According to PET-OMat-S (machine-learned potential), monoclinic Ge₃Si₃N₈ (C2) (remark: without LO-TO splitting) has a highest phonon wavenumber at q = 0 (without LO–TO splitting) of 894 1/cm.
In experiments on Ag (Fm-3m), the volume is 16.87 Å³/atom (diffraction). According to PBE, cubic Ag (elemental silver) (Im-3m) has a V/N of 18.0 Å3/atom.
Experiment gives CdSnO3 (Pnma) a band gap of 3.0 eV (powder). At the HSE06@PBE level, monoclinic CdSnO₃ (cadmium metastannate) (Cm) shows a computed E_g (direct) of 1.650 eV.
According to PET-OMAD-S (machine-learned potential), AlBN2 (P3m1) (-2% biaxial strain in the (0001) plane) has a V/N of 7.9 Å3/atom.
According to PBEsol, rhombohedral Sc₂In₂AlN₅ (R3m) (-2.25% [0001] uniaxial strain) has a mean strain normal to the load axis of 0.475 %.
At the PBE level, Cs2PdI6 (Fm-3m) shows a V/N of 45.2 Å3/atom.
According to r2SCAN, monoclinic HfZrO₄ (hafnium zirconate) (C2/m) (remark: doubtful: it includes the strain energy of another functional's geometry) has a formation enthalpy of -3.74 eV per atom.
In the lab, BeSe (F-43m) shows a highest zone-centre phonon of 501 cm⁻¹ (film, Raman scattering). At the PBEsol level, zinc-blende BeSe (F-43m) (remark: without LO-TO splitting) shows a highest phonon wavenumber at q = 0 (without LO–TO splitting) of 509 1/cm.
At the LDA level, a two-dimensional crystal of TiSnSe₄ (at the lattice parameters of HfSnSe₄) shows an electron work function of 6.10 eV.
Experiment gives unstrained ZrO2 (tetragonal, P42/nmc) a highest zone-centre phonon of 648 cm⁻¹ (powder, Raman spectroscopy). At the RPBE level, tetragonal ZrO₂ (zirconium oxide) (P4₂/nmc) (-1.2% [001] uniaxial strain) (remark: without LO-TO splitting) shows a highest phonon wavenumber at q = 0 (without LO–TO splitting) of 615 1/cm.
According to PBEsol, trigonal Mg₃Cd₅ (P3m1) has a V/N of 21.1 Å3/atom.
At the PBE level, L21 LuAu₂In (+1.5% isotropic strain within the (001) plane) shows a D(E) averaged from about 0.2 eV below to about 0.2 eV above E_F of 0.411 states/eV per atom, a ⟨v_F⟩ of 8.826 10⁵ m/s, an E_strain of 1.555 meV per atom and an average in-plane stress (tensile positive) of 0.907 GPa.
Measurements on unstrained InN (P63mc) find a band gap of 0.7 eV (300 K, direct). At the LAK level, InN (indium(III) nitride) ((0001) plane strained biaxially by +1.5%, remaining dimensions unchanged) (remark: doubtful: the gap is so narrow that the bands may be crossed or inverted) shows a computed E_g of 0.12 eV.
At the PET-MAD-S 1.6 (machine-learned potential) level, orthorhombic Mg₂Sn₂STe₃ (Pmmm) shows a G_VRH of 29.34 GPa and a VRH-averaged elastic modulus E of 72.89 GPa.
At the PW91 level, a sheet of WMoSe4 (+4% biaxial strain in its plane) shows a computed E_g (direct) of 1.128 eV.
According to PET-MAD-S 1.6 (machine-learned potential), K4Cl3Br (R-3m) (+1% biaxial strain in the (0001) plane) has an E_strain of 0.554 meV per atom and an average in-plane stress (tensile positive) of 0.273 GPa.
According to SevenNet-l3i5+D3(BJ) (machine-learned potential), ZnSnO2 (Pmm2) has a V/N of 16.6 Å3/atom.
At the PBEsol level, monoclinic Sb₂RuFeO₆ (C2/m) (pressure: 10 GPa) (remark: doubtful) shows a magnetic moment per atom of 0.27 μB/atom.
According to r2SCAN, Mg2YTaO6 (P4/mmm) has a conduction-band effective mass of 0.31 mₑ.
At the PBEsol level, ScGaAl2N4 (P4mm) shows a V/N of 9.5 Å3/atom.
At the PET-MAD-S 1.6 (machine-learned potential) level, rhombohedral Ca₃SiGe₅ (R3) (-0.8% isotropic strain within the (0001) plane) shows a V/N of 22.5 Å3/atom.
At the PET-OMat-S (machine-learned potential) level, Cs6CoZnCl10 (I-42m) shows a V/N of 36.6 Å3/atom.
At the EAM (force field) level, alpha′-CoFe shows a G_VRH of 68.39 GPa, a VRH-averaged elastic modulus E of 183.0 GPa, an elastic stiffness c11 of 221.9 GPa, an elastic stiffness c12 of 170.9 GPa, an elastic stiffness c44 of 129.1 GPa and a polycrystalline Poisson's ratio ν (Hill average) of 0.338.
At the PET-OMAD-S (machine-learned potential) level, C54 titanium digermanide shows a formation enthalpy of -0.53 eV per atom.
When unstrained CaF2 (fluorite, Fm-3m) is measured, the smallest direct gap is 11.7 eV (single crystal, Γ15-Γ1 interband transition, above exciton peak, reflection spectra). At the PW91 level, tetragonal CaF₂ (calcium difluoride) (P4₂/mnm) (+1.2% isotropic strain within the (001) plane) shows a computed E_g (direct) of 6.778 eV.
At the PBEsol level, monoclinic Pd₃Cd₃Sb₂ (Pm) shows a V/N of 19.2 Å3/atom.
According to r2SCAN, Ti2CN (Pmm2) (+0.8% uniaxial strain along [010]) has a distance from carbon to the furthest atom in its first coordination sphere of 2.189 Å and a mean strain normal to the load axis of -0.145 %.
According to GFN1-xTB (tight binding), tetragonal PbGeSi₁₄ (P-42m) has a V/N of 23.1 Å3/atom.
At the PBEsol level, HfSn2SiO8 (Pmmm) shows a formation enthalpy of -2.35 eV per atom.
At the PBE level, B2 CoAl (Pm-3m) shows a V/N of 11.6 Å3/atom.
At the PBE level, trigonal MgZn₃O₄ (P3m1) (+1% isotropic strain within the (0001) plane) shows an E_strain of 1.623 meV per atom and an average in-plane stress (tensile positive) of 2.000 GPa.
Experimentally, TiS2 (P-3m1) has a volume of 18.96 Å³/atom (diffraction). At the optB88-vdW level, trigonal TiS₂ (titanium(IV) sulfide) (P-3m1) shows a V/N of 19.2 Å3/atom.